Computed values

When BaNaSi4 (space group P2/m) is calculated with LDA, the N(E) within ~0.2 eV of EF is 0.349 states/eV per atom.
When CO4Si (space group #109) is calculated with PBEsol, the C13 is 128.4 GPa, the C33 is 187.7 GPa, the C44 is 113.0 GPa, the ν_VRH is 0.303, the polycrystalline longitudinal sound velocity is 8.962 km/s and the vt (polycrystal) is 4.762 km/s.
We ran rVV10 on ReS3TeW (space group #11) and found that its lowest q = 0 optical phonon frequency ν_opt (minus sign if imaginary) is 18.92 cm⁻¹.
When N4Nb2TaV (space group #160) (under 4.5 GPa pressure) is calculated with PBE, the V/N is 10.2 A^3/atom.
We ran PBEsol on Hg4SSe3 (space group #8) and found that its formation energy is -0.22 eV/atom.
When MnO4V (space group #31) is calculated with PET-OMat-S (machine-learned potential), the V/N is 11.0 A^3/atom.
We ran PBE on PbGe (space group P3m1) (on the lattice of SnGe) and found that its mean nearest-neighbour (NN) spacing is 2.616 Å and its average Pb-site bond length (4 nearest neighbors) is 2.797 Å.
We ran WC on CrTiVN3 (space group P-3m1) (remark: doubtful: it includes the strain energy of another functional's geometry) and found that its formation energy is -1.44 eV/atom.
Measurements on unstrained BaFe2S3 (Cmcm) find a band gap of 0.16 eV (Arrhenius fit of resistivity). We ran AM05 on BaFe2S3 (space group #63) (applied [100]–[001] shear of +1.5%) and found that its calculated Eg is 0.00 eV.
We ran GFN1-xTB (tight binding) on Al4P3Sb (space group #215) and found that its polycrystalline shear modulus in the Voigt-Reuss-Hill approximation is 31.15 GPa, its aggregate Young's modulus Y (VRH) is 81.74 GPa, its C11 is 100.5 GPa, its C12 is 58.57 GPa, its C44 is 40.63 GPa and its ν_VRH is 0.312.
We ran PBE+D3 on Cd2MgTe3 (space group #156) and found that its V/N is 34.0 A^3/atom.
We ran PBE on C2Nb2TaV (space group #8) and found that its formation energy is -0.54 eV/atom.
When CoMn7 (space group #65) is calculated with PBEsol, the V/N is 10.8 A^3/atom.
We ran r2SCAN on a 2D sheet of Bi2InSbTe6 (remark: doubtful) and found that its E_vac − E_VBM is 5.32 eV.
We ran PET-OMat-S (machine-learned potential) on ClNi2P (space group #115) and found that its formation energy is -0.28 eV/atom.
When ReS2Se6W3 (space group #6) is calculated with PBE, the N(E) within ~0.4 eV of EF is 0.220 states/eV per atom.
When AlN (under 6 GPa pressure) is calculated with LDA, the average electron effective mass is 0.31 m0.
We ran PBE on O2PbSTi (space group #123) and found that its V/N is 15.7 A^3/atom.
When Cu2GaO4Sc (space group #164) is calculated with PBEsol, the C33 is 440.7 GPa, the C44 is 22.89 GPa, the ν_VRH is 0.353, the polycrystalline longitudinal sound velocity is 6.401 km/s, the vt (polycrystal) is 3.052 km/s and the Debye temperature (elastic) is 449.1 K.
In experiments on LaGa2 (P6/mmm), the formation enthalpy is -207 kJ/mol (298.15 K, liquid gallium solution calorimetry). When LaGa2 (space group P6/mmm) is calculated with revPBE, the formation energy is -0.69 eV/atom.
Experiment gives CaO3Ti (Pnma) an electronic permittivity of 6 (square of refractive index). Experiment gives CaO3Ti (perovskite, Pnma) a refractive index of 2.34 (mean index) and a size of the birefringence of 0.017 (at 589 nm). We ran LDA on tetragonal CaO3Ti perovskite and found that its average electronic part of the relative permittivity is 6.391, its zero-frequency electronic refractive index (directional average) is 2.528 and its extraordinary minus ordinary refractive index is 0.008.
We ran PBE0 on MnO4Rh2 (space group #227) and found that its calculated min. direct gap is 3.533 eV and its highest spin magnetic moment among all atomic sites is 4.050 μB.
We ran MACE-MPA-0 (machine-learned potential) on Co10Fe2Mn2NiPd (space group #139) (biaxial ε∥ = -2%, (001) plane) and found that its V/N is 11.5 A^3/atom.
We ran PBEsol on HfO8SrTa2 (space group #8) (biaxial ε∥ = +1.5%, (001) plane) and found that its V/N is 13.9 A^3/atom.